DFT results

When Ge4As2Te7 (R-3m) is calculated with r2SCAN+rVV10, the density ρ is 6.27 g/cm³, the formation energy with respect to competing phases is 37 meV/atom and the crystal binding energy relative to isolated atoms is 3.06 eV/atom. Experimentally, it has a density of 6.3 g/cm³ (trigonal, X-ray density). We ran r2SCAN on the (110) surface plane of Nb3B2 (P4/mbm) and found that its E_surf is 3.46 J m-2. We ran HSE06+D3 on CsPrZnTe3 (Cmcm) and found that its HSE06 bulk modulus is 22 GPa, its shear modulus (HSE06) is 14 GPa, its modulus of elasticity (HSE06) is 35 GPa, its mean sound speed is 1.753 km/s and its modulus of rigidity for the most compliant shear plane and direction is 6.0 GPa. When RbLiHgS2 (I-4m2) is calculated with HSE06, the calculated energy band gap is 2.05 eV. When the (10-10) surface of Fe6Ga (R-3m) is calculated with r2SCAN, the E_surf is 2.40 J m-2. When the (111) surface plane of CaGdHg2 (Fm-3m) is calculated with r2SCAN+rVV10, the E_surf is 1.04 J m-2. When PbMg2Cl6 (P-31m) is calculated with r2SCAN, the total magnetic moment per atom is 0.00 μB per atom. When K6Na2MnW6O24·12H2O (R-3m) is calculated with r2SCAN+U+rVV10, the cell volume per atom is 11.7 Å³ per atom. When K6Na2MnW6O24·12H2O (R-3m) is measured, the volume is 11.97 Å³/atom (diffraction). We ran HSE06 on YBr2Cl (C2/m) and found that its calculated Eg (direct) is 5.04 eV. When ScAgGe (P-62m) is calculated with r2SCAN, the E_f is -0.60 eV/atom. When D022-MgAl3 is calculated with r2SCAN, the density ρ is 2.53 g/cm³, the formation energy with respect to competing phases is 27 meV/atom, the crystal binding energy relative to isolated atoms is 3.11 eV/atom and the D(EF) is 0.36 per eV per atom. When the (01-1) surface of P2Cl4 (P-1) is calculated with r2SCAN+rVV10, the E_surf is 0.12 J m-2. We ran r2SCAN on MgB2C2 (Cmce) and found that its cell volume per atom is 9.5 Å³ per atom. We ran diffusion Monte Carlo on cohesion (with LDA's fixed nodes) on C6H2N2TeBr2 (P21/c) and found that its diffusion Monte Carlo cohesive energy is 4.78 eV/atom. We ran r2SCAN on NiHg4 (Im-3m) and found that its cell volume per atom is 22.4 Å³ per atom. When As2TeS2 (C2/m) is calculated with r2SCAN+rVV10, the density ρ is 4.60 g/cm³, the formation energy with respect to competing phases is 45 meV/atom and the crystal binding energy relative to isolated atoms is 3.03 eV/atom. We ran r2SCAN on the (121) surface plane of CrGa4 (Pnnm) and found that its E_surf is 0.84 J m-2. When Tm11Ir4In9 (Cmmm) is calculated with r2SCAN, the density ρ is 10.89 g/cm³, the formation energy with respect to competing phases is -56 meV/atom and the D(EF) is 0.46 per eV per atom. We ran r2SCAN on NaCl-type scandium monosulfide and found that its E_f is -2.11 eV/atom. Experimentally, ScS (Fm-3m) has a formation enthalpy of -413 kJ/mol (NaCl type, 298 K). When bismuth oxysulfide (Pnnm) is calculated with r2SCAN+rVV10, the total magnetic moment per atom is 0.00 μB per atom. When Ni4(PO4)3 (I-42d) is calculated with r2SCAN+U, the E(lowest non-altermagnetic order) − E(lowest altermagnetic order) is -12.5 meV per magnetic atom. When the (110) surface plane of chalcopyrite zinc tin phosphide (I-42d) is calculated with r2SCAN+rVV10, the E_surf is 0.96 J m-2. When CuV3O8 (P-1) is calculated with r2SCAN+U, the modulus of rigidity is 41 GPa and the E is 101 GPa. When dipotassium cyanurate (Cmcm) is calculated with diffusion Monte Carlo on cohesion (with LDA's fixed nodes, against r2SCAN), the DMC correction to the cohesive energy is -0.06 eV/atom.